DFT results

According to DFT-PBEsol, BaLuCuFeO₅ [P4mm] (-0.75% uniaxial strain along [110]) (remark: not the ground state) has a calculated band gap of 0.0 eV.
At the HISS level, InSnBi [P-43m] (on the lattice of AuSnBi) shows a calculated band gap of 0.0 eV.
According to hybrid DFT (HSE06), Nb₈Fe [Fmmm] has a calculated band gap of 0.0 eV.
According to evGW0@r²SCAN, Ag2MnCl4 [I-4] has a calculated band gap of 4.4 eV.
According to r²SCAN+rVV10, Ba₃Cu [Cmmm] has a calculated band gap of 0.0 eV.
At the OFR2 level, nickel monosilicide [Pmmn] (+3.6% shear strain between [100] and [001]) shows a calculated band gap of 0.0 eV. When unstrained NiSi (Pnma) is measured, the band gap is 0 eV (a metal, no gap).
At the DFT (r2SCAN) level, Co11Si5 [Pm-3m] shows a calculated band gap of 0.0 eV.
According to HSE12s, MgGa₂Te₄ [I422] has a calculated band gap of 0.2 eV.
At the hybrid DFT (HSE06) level, rutile stannic oxide [P4₂/mnm] (-1.5% biaxial strain in the (100) plane) shows a calculated band gap of 3.1 eV. Measurements on unstrained SnO2 (P42/mnm) find a band gap of 3.6 eV (300 K, optical).
According to SCAN, Sb₂GaP₃ [Immm] has a calculated band gap of 0.0 eV.
According to B3LYP, C₆H₁₁I₃N₂O [P2₁/c] (at 2 GPa) has a calculated band gap of 3.2 eV.
At the hybrid DFT (HSE06) level, CdBe₇S₅Se₃ [P3m1] shows a calculated band gap of 2.8 eV.
At the HISS level, Ni₃Ag₂PtCu₉ [Cm] shows a calculated band gap of 0.0 eV.
At the HSE06+D3(BJ) level, C₆Cl₂Sb₂S₄ [P2₁/c] shows a calculated band gap of 0.0 eV.
According to hybrid DFT (HSE06), KTlBa₂Br₆ [R3] has a calculated band gap of 5.2 eV.
At the DFT (r2SCAN) level, Ru₁₃Sn₃ [Pm3̄m] shows a calculated band gap of 0.0 eV.